Calculated properties

MoCo<sub>2</sub>(10-10) surface (P6<sub>3</sub>/mmc, hexagonal), 4.0 Å slab | DFT-HSE06 | net magnetic moment μ: 1.11 μB per atom
fergusonite GdTaO<sub>4</sub> (C2/c, monoclinic) | HSE12 | net magnetic moment μ: 1.17 μB per atom; vs lab value: saturation moment per atom 1.147 μB (powder, saturating magnetisation at 2 K and 9 T)
Fe<sub>3</sub>Ni<sub>2</sub>(100) surface (Pmna, orthorhombic), 8.0 Å slab | r²SCAN+rVV10 | net magnetic moment μ: 2.00 μB per atom
ferberite (FeWO<sub>4</sub>), (001) facet, 9.8 Å slab | DFT (LDA) | net magnetic moment μ: 0.67 μB per atom
Yb2GdIn3 (P-3m1) | HSE03 | net magnetic moment μ: 1.21 μB per atom
Co<sub>2</sub>NiCu<sub>3</sub>(11-20) surface (P3m1, trigonal), 6.2 Å slab | DFT-PBEsol | net magnetic moment μ: 0.68 μB per atom
UHg<sub>2</sub> (P6/mmm, hexagonal) | DFT-HSE06 | net magnetic moment μ: 1.10 μB per atom
Pd<sub>2</sub>NiF<sub>8</sub>(100) surface (C2/m, monoclinic), 13.4 Å slab | DFT-HSE06 (remark: not the ground state; doubtful) | net magnetic moment μ: 0.12 μB per atom